compound, symmetry, method, net moment [μB per atom], experiment
Co₄Li₃O₇, No. 8, r²SCAN+U, 0.0, -
NaCr2O4, Cmcm, r²SCAN, 0.0, -
thallium(I) sulfide, No. 227, r²SCAN+rVV10, 0.0, -
Sr(OH)Cl, P63mc, r²SCAN+rVV10, 0.0, -
AgSe₄Sr₂Y, No. 12, r²SCAN, 0.0, -
Fe₁₃Ge₃, No. 221, r²SCAN, 2.1, -
copper(II) fluoride, No. 33, r²SCAN, 0.0, -
α-sodium ferrite, -, r²SCAN+U+rVV10, 0.0, "saturation moment per atom 1.25 μB (in a saturating field, pulsed-field magnetization to 25 T)"
CuPSr, No. 194, HSE06, 0.0, -
AlLiNi₂, No. 225, PBE, 0.0, -
Fe₃Lu₂Si, No. 194, r²SCAN, 0.0, -
CoGaIr, No. 123, PBEsol, 0.5, -
AlKS₂, No. 36, HSEsol, 0.0, -
europium telluride, No. 216, r²SCAN+D3, 3.5, -
Rb2Mn3S4, Ibam, PBE, 0.0, -
CoMnS2, Pmn21, r²SCAN, 0.0, -